Compound, Space group, System, Theory, Result, measured
AuCu3-type YSn3, -, -, PET-OMAD-S (machine-learned potential), formation energy from the elements -0.52 eV/atom, formation enthalpy -209.2 kJ/mol (calorimetry)
tetragonal rutile vanadium dioxide, -, "(100) facet, 11.3 Å film", revPBE, magnetic moment per atom 0.33 μB/atom, -
SnGeSi4O12, "C2, no. 5", -, HSE03, calculated band gap Eg 5.29 eV, -
CdHfCl6, "R3, no. 146", -, PBE+D3(BJ), average volume per atom 26.7 Å³/atom, -
ScAgBr4, P2/m, -, MACE-MPA-0+D3(BJ) (machine-learned potential), average volume per atom 28.4 Å³/atom, -
Mo2S3Te, Cm, "sheet, 1 layer", r2SCAN+D3(BJ), formation energy from the elements -0.77 eV/atom, -
CdZn3Se2Te2, Cmm2, -, PBE+D3, formation energy from the elements -0.53 eV/atom, -
stannic oxide, "I-4, no. 82", "(100) facet, 10.0 Å film", PBE, ionization potential (IP) 7.93 eV, "SnO2 (rutile, P42/mnm): ionisation energy 8.5 eV"